MnNiF6 in R-3 / sX-LDA / volume: 11 Å³ per atom
BaSrSc<sub>4</sub>O<sub>8</sub> in No. 162 / SG4 / volume: 16 Å³ per atom
AgCu2Sn5 in Cm / GGA-PBEsol / volume: 21 Å³ per atom
Ni<sub>7</sub>Zn<sub>3</sub> in No. 12 / LDA / net moment: 0.1 μB per atom
Nb<sub>2</sub>TaAl in No. 123 / PET-OMat-S (machine-learned potential) / elastic constant C44: 67.57 GPa / Poisson's ratio (Hill average): 0.332 / longitudinal speed of sound in a polycrystal: 5.105 km/s / transverse speed of sound in a polycrystal: 2.560 km/s / elastic Debye temperature: 327.9 K
TiRuSi in No. 62, (001)-plane biaxial strain: -4.5% / HSE06 / volume: 14 Å³ per atom [measured: unstrained TiRuSi (Ima2): volume = 14.16 Å³/atom (diffraction)]
Hg<sub>2</sub>Cd<sub>2</sub>SeTe<sub>3</sub> in No. 156 / WC / calculated band gap: 0.0 eV
C<sub>10</sub>H<sub>10</sub>Fe in No. 14, 2 GPa / rVV10 (remark: without LO-TO splitting) / top optical phonon: 3193 cm⁻¹ [measured: C10H10Fe (P21/c) at ambient pressure: highest zone-centre phonon = 3105 cm⁻¹ (powder, 295 K, FTIR in KBr pellet)]